Formula, Space group, Case, expt., Theory, Remark, Result
LiCrS2, P-3m1, -, -, r2SCAN, -, E_f -1.30 eV per atom
CuV5O12, C2, -, -, r2SCAN+U, -, net magnetization 0.11 Bohr magnetons per atom
Al2GeTe, I-42d, -, -, G0W0 from r2SCAN, -, "minimum direct G0W0 band gap (r2SCAN starting point) 1.88 eV; Eg,dir − Eg (G0W0 on r2SCAN) 0.00 eV"
CsCdAs, P4/nmm, -, -, r2SCAN+rVV10, -, net magnetization 0.00 Bohr magnetons per atom
BaCu2O2, I4_1/amd, -, -, r2SCAN, -, bulk modulus B 76 GPa
Rb2HgSnTe4, I-42m, -, -, DD-RSH-CAM with spin-orbit coupling, -, calculated difference between the lowest direct and fundamental band gaps (E_dir − Eg) in DD-RSH-CAM 0.49 eV
MgAgAs-type PrPtBi, -, -, -, r2SCAN, -, volume per atom 27.1 A^3/atom
MgMoF6, R-3, -, -, r2SCAN+U, -, bulk modulus B 22 GPa
Si2Te, Cmcm, -, -, r2SCAN+rVV10, -, volume per atom 25.9 A^3/atom
Fe32O35, P1, -, -, r2SCAN+U, -, theoretical density 5.55 g/cm3; E_hull (compound itself excluded from the hull) 47 meV per atom
Pd5PbAs, P4/mmm, -, -, r2SCAN, -, volume per atom 16.8 A^3/atom
AsSe2, C2, -, -, the RPA on formation and cohesion (on r2SCAN's orbitals), -, cohesive energy in the random-phase approximation 2.63 eV per atom
Mg4PtCu, I422, -, -, r2SCAN, -, net magnetization 0.00 Bohr magnetons per atom
V2RuPt, Cmmm, -, -, r2SCAN, -, shear modulus μ 122 GPa; modulus of elasticity in tension 314 GPa
Zn3BeTe4, I-42m, -, -, r2SCAN, -, net magnetization 0.00 Bohr magnetons per atom
Y2V2O7, Fd-3m, -, -, r2SCAN, -, shear modulus μ 95 GPa; modulus of elasticity in tension 247 GPa
full-Heusler Co2FeGa, -, -, saturation moment per atom 1.26 μB, r2SCAN, -, net magnetization 1.29 Bohr magnetons per atom
Fe3Rh4Ge, P4/mmm, -, -, r2SCAN, -, bulk modulus B 219 GPa
ZrMnSi2, Immm, (100) facet, -, r2SCAN, -, work function φ 4.10 eV
PbAs2O6, P-31m, -, -, r2SCAN, -, shear modulus μ 62 GPa; modulus of elasticity in tension 160 GPa
Bi5Fe2O12, C2/m, (001) facet, -, r2SCAN, perhaps lowered by a distortion, surface formation energy 0.29 J/m²
ThPt3, P63/mmc, -, -, derived from the RPA on the volume (on r2SCAN's orbitals), -, volumetric thorium density ρ_Th (RPA) 5.16 g/cm3
Rb2Se2, P-62m, -, -, r2SCAN, -, volume per atom 39.4 A^3/atom
petedunnite (CaZnSi2O6), -, -, -, HSE06, -, "calculated smallest direct band-gap energy Eg,dir 6.36 eV"